Calculated properties

| crystal | symmetry | case | experiment | functional | remark | result |
|---|---|---|---|---|---|---|
| ZnSe | - | (110) plane strained biaxially by -2.25% | unstrained ZnSe (F-43m): volume = 22.55 Å³/atom (diffraction) | GGA-PBE | - | volume 23 Å³/atom |
| monoclinic Ru5Nb3MoTi | Pm | uniaxial strain ∥ [100]: +2% | - | MACE-MPA-0 (machine-learned potential) | - | volume 16 Å³/atom |
| MoSSe | P3m1 | - | - | GFN1-xTB (tight binding) | doubtful: it relaxed to a cell whose proportions differ from the given one's by over 8% | volume 19 Å³/atom |
| monoclinic PtSnS4 | P2/m | - | - | PBE+D3(BJ) | - | volume 20 Å³/atom |
| rhombohedral NbTiCN | R3m | - | - | rSCAN | - | density of states within about 0.2 eV of the Fermi level 0.339 states/eV per atom; mean Fermi velocity 6.321 10⁵ m/s |
| anatase TiO2 | I41/amd | +2% uniaxial strain along [001] | unstrained TiO2 (I41/amd): volume = 11.37 Å³/atom (298 K, diffraction) | revPBE | - | volume 12 Å³/atom |
| monoclinic NiCr2Li3O6 | C2/m | - | - | PBE+U | - | volume 9 Å³/atom |
| rhombohedral BiCsF6 | R-3 | [1-100]–[0001] shear strain: +5.4% | - | PBEsol+D3 | - | computed smallest direct gap 2.460 eV |
| monoclinic TaZr2TiSe8 | C2/m | (100) plane strained biaxially by -1.5% | - | GFN1-xTB (tight binding) | doubtful: it relaxed to a cell whose proportions differ from the given one's by over 8% | volume 21 Å³/atom |
| monoclinic ordered Sn0.5Ge0.25Si0.25O2 | C2/m | - | - | r²SCAN | - | electron effective mass 0.27 m_e |
| rhombohedral ordered Hf0.4Ti0.6C | R-3m | - | - | GGA-PBE | - | computed band gap 0.0 eV |
| CdIn | Pmmn | -4.5% biaxial strain in the (001) plane | - | GGA-PBEsol | - | volume 23 Å³/atom |
| monoclinic Mn3WO8 | C2/m | - | - | GGA-PBE | doubtful | density of states within about 0.4 eV of the Fermi level 0.302 states/eV per atom |
| trigonal AlGa3N3As | P3m1 | - | - | GGA-PBEsol | doubtful | density of states within about 0.2 eV of the Fermi level 0.163 states/eV per atom |
| Hf2SSeTe2 | Cm | - | - | PBE+D3(BJ) | - | lattice constant a 26.32 Å; lattice constant b 3.761 Å; lattice constant c 6.524 Å; density 7.634 g/cm³; mean distance to the nearest neighbour 2.670 Å; β of the conventional cell 103.0 ° |
| rhombohedral BiNaS2 | R-3m | (0001) plane strained biaxially by -1.6% | - | GGA-PBEsol | without LO-TO splitting | highest zone-center phonon 260 cm-1 |
| rhombohedral VTi2Hf2N5 | R3m | - | - | GGA-PBE | - | computed band gap 0.0 eV |
| trigonal ordered Ge0.25Si0.75 | P3m1 | +2% (10-10) biaxial strain, out-of-plane dimension fixed | - | GFN1-xTB (tight binding) | - | energy relative to the unstrained cell 10.12 meV/atom; mean in-plane stress, positive in tension 3.365 GPa |
| monoclinic Ni7CoGe4Si4 | Pm | (010) plane strained biaxially by -2% | - | r²SCAN | - | longest distance from Si to its first shell of neighbours 2.740 Å; strain normal to the (010) plane 2.480 % |
| rhombohedral Sb | R-3m | +2% biaxial strain in the (0001) plane | unstrained Sb (R-3m): volume = 30.20 Å³/atom (diffraction) | GGA-PBEsol | - | volume 30 Å³/atom |
| orthorhombic Sn8AuNi | C222 | - | - | GGA-PBEsol | - | volume 23 Å³/atom |
| trigonal ordered Mg0.25Zn0.75O | P3m1 | - | - | rigid-ion Morse (force field) | - | lowest optical phonon at the zone centre (negative if imaginary) 78.29 cm⁻¹ |
| orthorhombic EuRbBr3 | Cmcm | - | - | PBE+U | - | lattice constant a 4.526 Å; lattice constant b 15.06 Å; lattice constant c 11.31 Å |
| gamma-MgH2 | Pbcn | started as Pca21 | - | GW (G0W0@PBE) | - | computed smallest direct gap 5.754 eV |